Computed values

In experiments on unstrained Li2O (Fm-3m), the volume is 8.19 Å³/atom (diffraction). Calculations on the lithium oxide Li2O (#62) (+1.2% biaxial strain in the (001) plane) with vdW-DF3-opt1 yield a V/N of 8 A^3/atom.

Experimentally, unstrained Ti2Ni (Fd-3m) has a volume of 14.94 Å³/atom (diffraction). With rMS-RPBEl, we obtain for Ti2Ni (I4/mmm) (-1.2% biaxial strain in the (001) plane) a V/N of 14 A^3/atom.

With optB88-vdW, we obtain for ordered Ba0.25Sr0.75O (#221) a V/N of 19 A^3/atom.

Measurements on Cs2PtCl6 (Fm-3m) find a volume of 29.35 Å³/atom (diffraction). With PBEsol, we obtain for the cesium platinum chloride Cs2PtCl6 (#225) a V/N of 29 A^3/atom.

With PBEsol, we obtain for Al2Ag2STeSe2 (#5) (-0.5% biaxial strain in the (001) plane) a V/N of 24 A^3/atom.

With LDA, we obtain for Al3GaP3As (#6) a V/N of 21 A^3/atom.

Calculations on AlB2N3 (#36) with PET-OMat-S (machine-learned potential) yield a V/N of 7 A^3/atom.

Calculations on the cesium rubidium platinum hydride CsRbPtH2 (#160) with HSE06 yield a V/N of 31 A^3/atom.

Calculations on the Au-Ni-Sn compound AuNi2Sn (#123) with r²SCAN yield a V/N of 14 A^3/atom.

With r2SCAN+rVV10, we obtain for the platinum gallium fluoride PtGaF6 (#12) a V/N of 13 A^3/atom.

Calculations on the W-Rh compound W4Rh (#87) with MS0 yield a V/N of 15 A^3/atom.

With HSE06, we obtain for CdSiPBi (#24) (+1.2% uniaxial strain along [010]) a V/N of 27 A^3/atom.

Calculations on NbTaO2I6 (#8) with rVV10 yield a V/N of 31 A^3/atom.

In the lab, Mg2SiO4 (Imma) shows a volume of 9.61 Å³/atom (diffraction). Calculations on wadsleyite (Mg2SiO4) (Imma) with r²SCAN yield a V/N of 10 A^3/atom.

With r²SCAN, we obtain for Zr2RuRh (Fm-3m) a V/N of 17 A^3/atom.

Calculations on Ti2Cr (Cmcm) with HSE12 yield a V/N of 15 A^3/atom.